- orthorhombic Al2As4BGa (Pmm2): HSE theoretical largest energy gap near the Fermi level 1.400 eV, theoretical HOMO-LUMO energy gap ΔE_HL 1.400 eV
- AgBC4N4 (P-43m), Cl substituting for C, 3.57% Cl: r²SCAN+D4 theoretical largest energy gap near the Fermi level 2.036 eV, theoretical HOMO-LUMO energy gap ΔE_HL 2.036 eV
- monoclinic MgO8Zn7 (Cm): r²SCAN theoretical largest energy gap near the Fermi level 1.532 eV, theoretical HOMO-LUMO energy gap ΔE_HL 1.532 eV
- KNaMg2Bi2 (P4mm), As substituting for Bi (site 1 of 2), 1 in 8: DSH theoretical largest energy gap near the Fermi level 0.860 eV, theoretical HOMO-LUMO energy gap ΔE_HL 0.860 eV
- orthorhombic CrF5 (Pbcm), Mn_{Cr} defect, 1-in-4 replacement: r²SCAN+rVV10 theoretical largest energy gap near the Fermi level 0.502 eV
- hexagonal O11SrTa4 (P6_322), Te_{Ta} defect (site 2 of 2), 1-in-8 replacement: HSE (remark: doubtful) theoretical largest energy gap near the Fermi level 1.904 eV
- cubic F6GaK2Li (Fm-3m): HSE theoretical largest energy gap near the Fermi level 9.027 eV, theoretical HOMO-LUMO energy gap ΔE_HL 9.027 eV
- InGa5N2As4 (Pm): PBE0 (remark: doubtful) theoretical largest energy gap near the Fermi level 0.203 eV, theoretical HOMO-LUMO energy gap ΔE_HL 0.203 eV
- trigonal Cl6KLiPd (P312), Br_{Cl} defect, 1-in-36 replacement: RS-DDH theoretical largest energy gap near the Fermi level 3.806 eV, theoretical HOMO-LUMO energy gap ΔE_HL 3.806 eV
- monoclinic FeKSSe (P2): HSE theoretical largest energy gap near the Fermi level 2.171 eV, theoretical HOMO-LUMO energy gap ΔE_HL 2.171 eV, largest local magnetic moment (spin contribution) 3.645 μB
- tetragonal GaIn2N3 (P-4m2): r²SCANh theoretical largest energy gap near the Fermi level 0.913 eV, theoretical HOMO-LUMO energy gap ΔE_HL 0.913 eV
- monoclinic Cs4O4Rh (C2/m), P_{O} defect, 1-in-16 replacement: HSE12 theoretical largest energy gap near the Fermi level 1.939 eV, theoretical HOMO-LUMO energy gap ΔE_HL 1.939 eV, net magnetic moment of the simulation cell (spin only) 9 μB, largest local magnetic moment (spin contribution) 1.749 μB
- orthorhombic Cd2HgMgSe4 (Pmm2), Sb_{Se} defect (next to 2 Cd and 2 Hg), 1-in-16 replacement: HSE theoretical largest energy gap near the Fermi level 1.012 eV, theoretical HOMO-LUMO energy gap ΔE_HL 0.000 eV
- Sn5O6 (P21/c), N substituting for O (site 3 of 3), 8.33% N: r²SCAN+rVV10 theoretical largest energy gap near the Fermi level 1.095 eV, theoretical HOMO-LUMO energy gap ΔE_HL 0.000 eV
- monoclinic CuTe2Y (P2/m): HSE theoretical largest energy gap near the Fermi level 0.874 eV, theoretical HOMO-LUMO energy gap ΔE_HL 0.874 eV [observed: CuTe2Y (low-temperature trigonal, P-3m1): band gap = 0.6 eV (ceramic)]
- monoclinic BaCF (C2/m), P_{C} defect, 1-in-8 replacement: GGA-PBEsol theoretical largest energy gap near the Fermi level 1.778 eV, theoretical HOMO-LUMO energy gap ΔE_HL 0.000 eV
- rhombohedral Cs3F6Ga (R-3), S_{F} defect, 1-in-24 replacement: PBE0 theoretical largest energy gap near the Fermi level 3.392 eV, theoretical HOMO-LUMO energy gap ΔE_HL 2.851 eV, net magnetic moment of the simulation cell (spin only) 1 μB, largest local magnetic moment (spin contribution) 0.654 μB
- Sc4In3N7 (Imm2), Sn substituting for In (site 3 of 3), 1 in 6: HSE theoretical largest energy gap near the Fermi level 2.193 eV, theoretical HOMO-LUMO energy gap ΔE_HL 0.000 eV
- tetragonal InMg2NaSe4 (I-42m), Ga_{In} defect, 1-in-5 replacement: HSE theoretical largest energy gap near the Fermi level 3.007 eV, theoretical HOMO-LUMO energy gap ΔE_HL 3.007 eV
- monoclinic Cd2Hg4Se3Te3 (Cm), Ga_{Hg} defect (next to 2 Se and 2 Te), 1-in-12 replacement: HSE theoretical largest energy gap near the Fermi level 0.230 eV, theoretical HOMO-LUMO energy gap ΔE_HL 0.000 eV
- orthorhombic As2FeO (Pmc2_1), V_{O}^{×} defect, 32-atom simulation cell: r²SCAN+rVV10 theoretical largest energy gap near the Fermi level 0.415 eV, theoretical HOMO-LUMO energy gap ΔE_HL 0.415 eV
- rhombohedral AlAs3Ga2 (R3), Si_{Al} defect (site 1 of 2), 1-in-8 replacement: N12 theoretical largest energy gap near the Fermi level 0.655 eV, theoretical HOMO-LUMO energy gap ΔE_HL 0.000 eV
- Ga3Al5N8 (Pm), Mg substituting for Al (site 3 of 4), 1 in 10: MS2 theoretical largest energy gap near the Fermi level 3.109 eV, theoretical HOMO-LUMO energy gap ΔE_HL 0.000 eV
- KHO (P21/c), Na substituting for K, 1 in 24: DD-RSH-CAM (remark: doubtful: the cells may differ in a second way, such as a distortion that only some of them made, so their differences needn't come from the stated change) theoretical largest energy gap near the Fermi level 8.429 eV, theoretical HOMO-LUMO energy gap ΔE_HL 8.429 eV